{"compound": "Cs2I6Po", "space_group": "I4/m, No. 87", "method": "PBEsol", "effective mass of electrons [m0]": 0.27}
{"compound": "Br3SrTl", "space_group": "R3c, No. 161", "method": "HSE06", "computed electronic band gap [eV]": 4.99}
{"compound": "cubic perovskite CaO3Sn", "space_group": "Pm-3m, No. 221", "method": "PBEsol", "computed minimum direct energy gap [eV]": 2.690}
{"compound": "CdInPt2", "space_group": "Pmm2, No. 25", "method": "BEEF-vdW", "remark": "without LO-TO splitting", "highest-frequency Γ mode without LO–TO splitting [1/cm]": 160}
{"compound": "CsNaK2I4", "space_group": "P2/m", "method": "HISS", "softest optical mode frequency at q = 0 (negative if unstable) [1/cm]": 21.71}
{"compound": "VRh", "space_group": "Cmmm", "system": "+4.5% biaxial strain in the (100) plane", "method": "vdW-DF", "mean atomic volume [Å³ per atom]": 14.9, "experimental value": "unstrained VRh (P4/mmm): volume 13.58 Å³/atom (diffraction)"}
{"compound": "WNb", "space_group": "P21/m", "system": "on the lattice of TaNb", "method": "r²SCAN", "average DOS within approximately ±0.2 eV of the Fermi level [states/eV per atom]": 0.813, "mean Fermi velocity ⟨v_F⟩ [10⁵ m/s]": 5.274, "direction-averaged ω_p [eV]": 7.011, "ρ_0λ averaged over transport directions [10⁻¹⁶ Ω m²]": 7.401}
{"compound": "CGe2SiSn4", "space_group": "Amm2, No. 38", "system": "[100] axis strained uniaxially by +0.8%", "method": "PET-MAD-S 1.6 (machine-learned potential)", "mean atomic volume [Å³ per atom]": 25.1}